According to PBE, Rb4GaVF12 (P-3m1) (+3% uniaxial strain along [0001], other dimensions held) has a computed smallest direct gap of 1.218 eV. According to PBEsol, TlAgSe2 (I-4m2, #119) (in the unit cell of AgTlTe2) has a density of states within about 0.2 eV of the Fermi level of 0.528 states/eV per atom and a mean Fermi velocity of 5.548 10⁵ m/s. At the PBEsol level, wurtzite gallium nitride shows a volume of 11.4 Å³ per atom. Experimentally, it has a volume of 11.52 Å³/atom (diffraction). According to PET-OMat-S+D3(BJ) (machine-learned potential), anti-Ruddlesden–Popper Ba4As2O has a bulk modulus of 41 GPa. According to LDA, MnNiP (P-62m) (+3% biaxial strain in the (0001) plane, other dimensions held) has a density of states within about 0.2 eV of the Fermi level of 0.675 states/eV per atom, a spin polarisation near the Fermi level of -65.66 %, a largest spin moment on one atom of 2.168 μB, an energy relative to the unstrained cell of 28.67 meV/atom and a mean in-plane stress, positive in tension of 13.73 GPa. According to LDA, SnPbO2 (P4mm, #99) (remark: doubtful: it includes the strain energy of another functional's geometry) has a formation energy of -1.43 eV per atom. At the HSE06@PBE level, NbTaLi2O6 (R3, #146) shows a computed band gap of 5.46 eV. At the PBE+D3(BJ) level, MoWN2F2 (P-6m2, #187) (remark: doubtful) shows a density of 7.936 g/cm³ and a lattice constant c of 10.13 Å.